{"formula": "NpBr3", "sg": "P63/m", "xc": "GGA-PBEsol", "cell volume per atom [Å³ per atom]": 29, "experiment": "volume 29.73 Å³/atom (diffraction)"}
{"formula": "Pt2Y3Si3", "sg": "Cmcm", "case": "arsenic atom occupying a silicon lattice site (AsSi) (9-fold site), 1 in 18", "xc": "SOGGA11", "mean density of states in a window of roughly ±0.4 eV centred on EF [states/eV per atom]": 0.368}
{"formula": "ordered W0.5Mo0.5S1.5Se0.5", "sg": "C2/m", "xc": "rVV10", "cell volume per atom [Å³ per atom]": 19}
{"formula": "Ir3MnLa2", "sg": "R-3m", "case": "neutral iridium-site vacancy (VIr), 24-atom cell", "xc": "optB86b-vdW", "mean density of states in a window of roughly ±0.4 eV centred on EF [states/eV per atom]": 0.746, "spin polarization ratio near the Fermi energy [%]": -11.39, "total spin magnetic moment of the cell [μB]": 11.68, "maximum site-projected spin moment [μB]": 2.990}